{"formula": "calcium ferrite-type CaAl2O4", "xc": "r²SCAN", "cell volume per atom [Å3/atom]": 9, "observed": "CaAl2O4 (P21/c): volume = 12.76 Å³/atom (diffraction)"}
{"formula": "Li4Ni3Fe3Sn2O16", "sg": "Cm", "xc": "r²SCAN+U", "B_0 [GPa]": 153}
{"formula": "CaMgCu4", "sg": "F-43m", "xc": "r²SCAN", "mass density [g/cc]": 5.70, "formation energy with respect to competing phases [meV/atom]": 0, "cohesive energy per atom [eV/atom]": 3.35, "total DOS at the Fermi energy [per eV per atom]": 0.55}
{"formula": "NaGaSe2", "sg": "Pna21", "xc": "HSE06", "calculated energy band gap [eV]": 2.9}
{"formula": "K2Nb3F9", "sg": "P-1", "case": "(001)-oriented surface", "xc": "r²SCAN", "surface energy σ [J/m^2]": 0.1}
{"formula": "K2HfF6", "sg": "C2/c", "case": "(021)-oriented surface", "xc": "r²SCAN+rVV10", "ionization energy [eV]": 7.8}
{"formula": "Pr3SbO7", "sg": "Cmcm", "xc": "HSE06 (on a learned potential's structures, which DFT didn't relax again where its forces were small, with any size correction from that potential's own relaxations, and in HSE06's lattice)", "HSE06 diffusion barrier for interstitial copper along the most favourable path [eV]": 1.449}
{"formula": "La3B2N4", "sg": "Immm", "xc": "r²SCAN", "cell volume per atom [Å3/atom]": 14}
{"formula": "Sr3Ta4O12", "sg": "Im-3", "case": "(100)-oriented surface", "xc": "r²SCAN", "adsorption energy of the undissociated CH4 molecule with the r²SCAN meta-GGA [eV]": -0.23}
{"formula": "LaPt4Ga6", "sg": "P-6m2", "case": "(11-22)-oriented surface", "xc": "r²SCAN+rVV10", "E_vac − E_F [eV]": 4.1}
{"formula": "Sc2SiTe", "sg": "R-3m", "case": "neutral tellurium vacancy, Te-rich", "xc": "r²SCAN+rVV10", "E_form [eV]": 3.7}
{"formula": "Pr3Th5As8", "sg": "R-3m", "xc": "r²SCAN+rVV10", "shear elastic modulus [GPa]": 54, "modulus of elasticity [GPa]": 136}
{"formula": "Al8BC5", "sg": "R-3m", "case": "(0001)-oriented surface, sites: 1", "xc": "RPA, on RPBE's structures", "adsorption energy ΔE_ads of F at the random-phase approximation (RPA) level [eV]": -0.27}
{"formula": "Sn2Nb2O7", "sg": "C2/m", "case": "start: r²SCAN", "xc": "GW (G0W0 from r²SCAN)", "calculated energy band gap [eV]": 3.1, "observed": "Sn2Nb2O7 (Fd-3m): band gap = 2.3 eV (powder, diffuse reflectance absorption edge)"}
{"formula": "Ti3Ag2", "sg": "I4/mmm", "xc": "r²SCAN", "shear elastic modulus [GPa]": 39, "modulus of elasticity [GPa]": 105}
{"formula": "Ba7La16Cu4CoPt4O40", "sg": "P1", "xc": "Slack's formula on r²SCAN+U's elastic constants", "lattice thermal conductivity estimated with the Slack equation at room temperature [W m⁻¹ K⁻¹]": 1.2}